Simulation summary

formula & space group & system & functional & remark & result & experiment \\
\hline
Rb$_2$HfF$_6$ & P$\bar{3}$m1 & - & DFT (PBE) & - & density 4.654 g cm⁻³; mean NN distance 2.226 Å; lattice parameter a 6.220 Å; lattice parameter c 4.935 Å; average nearest-neighbor distance around Rb (CN = 12) 3.134 Å & a = 6.14, c = 4.82 Å (hexagonal, powder, X-ray diffraction card) \\
In$_3$Al$_2$As$_5$ & Imm2 & - & DFT-LDA & - & calculated electronic band gap 0.24 eV & - \\
SnGeBi$_4$Se$_8$ & - & 2D slab & PBE+D3(BJ) & doubtful: it includes the strain energy of another functional's geometry & E$_f$ -0.31 eV/atom & - \\
Al$_3$InAs$_4$ & P$\bar{4}$3m & - & GFN1-xTB (tight binding) & - & InAs–AlAs mixing energy (F$\bar{4}$3m endmembers as reference) -197.6 meV/atom & - \\
Cd$_6$S$_5$Se & P3m1 & neutral lithium interstitial defect (Li$_{i}$), 36-site supercell & WC & - & calculated largest eigenvalue gap in the neighborhood of the Fermi level 1.035 eV; calculated E$_{gap}$ (HOMO-LUMO) 0.000 eV & - \\
Ba$_3$SrNb$_2$O$_9$ & P$\bar{3}$m1 & fluorine atom occupying an oxygen lattice site (F$_{O}$) (6-fold site), 1 of 18 replaced & DFT (PBEsol) & - & lattice parameter a 5.953 Å; lattice parameter c 7.505 Å; average distance from the dopant site to its 2 nearest neighbors 2.280 Å; relative change in mean atomic volume -0.565 % & - \\
β-V$_2$O$_5$ & P2$_1$/m & 2D slab, N = 2 layers & optB88-vdW & - & ionisation energy 9.06 eV & - \\
Zn$_2$PBr & R3m & 2D slab, 1L & PBE+D3(BJ) & doubtful & electron affinity 3.69 eV & - \\
Pt$_4$SeS$_3$Te$_4$ & - & 2D slab & HSE06@PBE & doubtful & ionisation energy 6.35 eV & - \\
beta-TaNO & P2$_1$/c & - & PBE0@PBE & - & calculated electronic band gap 3.97 eV & band gap = 2.4 eV (powder, diffuse reflectance) \\
Nb$_2$CN & Pm & boron atom occupying a carbon lattice site (B$_{C}$) (site 1 of 3), 1 of 6 replaced & DFT (PBEsol) & - & DOS within ~0.4 eV of E$_F$ 0.421 states/eV per atom & - \\
Rb$_2$SiF$_6$ & Fm$\bar{3}$m & (110) facet, 9.2 Å thick & SevenNet-l3i5 (machine-learned potential) & - & E$_{surf}$ 0.18 J/m² & - \\
α-CaAlF$_5$ & - & neutral fluorine monovacancy (V$_{F}$) (site 1 of 3), 28 atoms per supercell, pure elements as reference & SevenNet-l3i5 (machine-learned potential) & - & formation enthalpy 6.03 eV & - \\
MnCu$_5$ & P2/m & - & DFT (PBEsol) & - & net magnetization 0.62 Bohr magnetons per atom & - \\
PtNiGeSi & P4mm & (110) surface, 9.4 Å film & DFT (PBEsol) & - & DOS within ~0.2 eV of E$_F$ 0.249 states/eV per atom & - \\
Ba2Sr2HfZr3O12 & P4mm & - & optB86b-vdW & doubtful: it includes the strain energy of another functional's geometry & E$_f$ -3.56 eV/atom & - \\
ScGa$_3$O$_6$ & R$\bar{3}$ & - & MACE-MPA-0+D3(BJ) (machine-learned potential) & - & elastic stiffness constant C$_{44}$ 58.48 GPa; ω$_{max}$(Γ) of the simulation cell 653.1 cm^-1; Ga$_2$O$_3$–Sc$_2$O$_3$ mixing energy (R$\bar{3}$ endmembers as reference) 16.83 meV/atom; ν (Hill average) 0.284; longitudinal acoustic velocity (polycrystalline average) 7.054 km s⁻¹; shear sound speed (polycrystalline) 3.871 km s⁻¹ & - \\
Mg$_5$CdSe$_4$S$_2$ & Cm & - & DFT (r2SCAN) & - & average nearest-neighbor distance around Cd (CN = 4) 2.607 Å; average nearest-neighbor distance around Mg (CN = 4) 2.534 Å & - \\
LaAl2Ge2 & P-3m1 & neutral La vacancy, under -1.5% of biaxial strain in the (0001) plane, 45-atom cell & PBE+D3 & - & DOS within ~0.4 eV of E$_F$ 0.310 states/eV per atom & - \\
W$_3$Ag & P2/m & neutral silver monovacancy (V$_{Ag}$), 24-site supercell & DFT (PBE) & - & DOS within ~0.4 eV of E$_F$ 0.694 states/eV per atom & - \\
NbWS$_2$Se$_2$ & Cm & 2D slab, 1L & r2SCAN+D3(BJ) & - & cleavage energy 0.51 J/m² & - \\
zinc-blende ZnS & F-43m & - & DFT (r2SCAN) & - & lattice parameter a 5.387 Å; density 4.140 g cm⁻³; mean NN distance 2.333 Å; minimum nearest-neighbour distance 2.333 Å & a = 5.41 Å (quoted from Landolt-Börnstein), density = 4.09 g/cm³ (sphalerite) \\
OsPt$_4$ & R$\bar{3}$m & (10$\bar{1}$1) facet, 4.8 Å thick & DFT-LDA & doubtful: it includes the strain energy of another functional's geometry & E$_{surf}$ 2.63 J/m² & - \\
hawleyite (CdS) & - & (110) facet, 10.5 Å thick & DFT (PBE) & - & E$_{surf}$ 0.35 J/m² & - \\
TaCuS$_2$ & P6$_3$mc & - & DFT (PBE) & - & DOS within ~0.4 eV of E$_F$ 0.050 states/eV per atom & - \\
defect chalcopyrite CdGa$_2$Te$_4$ & - & neutral gallium monovacancy (V$_{Ga}$) (site 2 of 2), 35-site supercell & DFT (PBEsol) & - & total spin magnetic moment of the cell 1 μ_B; maximum spin magnetic moment on a single atom 0.202 μ_B & - \\
Al$_3$PAs$_2$ & Cm & neutral native phosphorus interstitial (P$_{i}$), 36 atoms per supercell, pure elements as reference & DFT (PBE) & - & formation enthalpy 2.99 eV & - \\
BaPI & Cc & (010) facet, 7.6 Å thick & revPBE+D3(BJ) & doubtful: the cells may differ in a second way, such as a distortion that only some of them made, so their differences needn't come from the stated change & electron affinity 3.74 eV & - \\
CsCdBr$_3$ & P6$_3$/mmc & - & HSE06@PBE & - & calculated electronic band gap 3.96 eV & optical gap = 4.1 eV (experimental value quoted from earlier work) \\
tetragonal SrTiO3 & I4/mcm & - & PET-OMAD-S+D3(BJ) (machine-learned potential) & - & V/N 11.5 A^3/atom & volume = 11.84 Å³/atom (diffraction) \\
α-cristobalite GeO$_2$ & P4$_1$2$_1$2 & (001) facet, 5.5 Å thick & DFT (PBEsol) & doubtful: it includes the strain energy of another functional's geometry & E$_{surf}$ 1.55 J/m² & - \\
CrB-type SrSi & - & - & PBE+rVV10L & doubtful: it includes the strain energy of another functional's geometry & E$_f$ -0.49 eV/atom & formation enthalpy = -103.4 kJ/mol (powder, 298 K, Knudsen effusion mass spectrometry and weight loss) \\